Simulation summary

crystal	space group	theory	result	lab value
K2MnS2	Ibam	r2SCAN+rVV10	volume per atom 26.1 Å3/atom	volume 27.06 Å³/atom (diffraction)
Ba₃Cr₂O₈	R-3m, rhombohedral	GGA-PBE	net magnetic moment μ 0.15 μB/atom	-
Ti₂MoZn	Fm-3m, cubic	GGA-PBEsol	ω_log 19.1 meV; clean-limit London penetration depth 60 nm; ξ0 (clean limit) 28 nm; Fermi-surface variation of the superconducting energy gap Δ 27 %; product λ⟨ω²⟩ of EPC constant and mean square phonon frequency 394 meV²	-
CsTaS3	Cmc21	HSE06 hybrid DFT	calculated minimum direct band gap 1.15 eV	-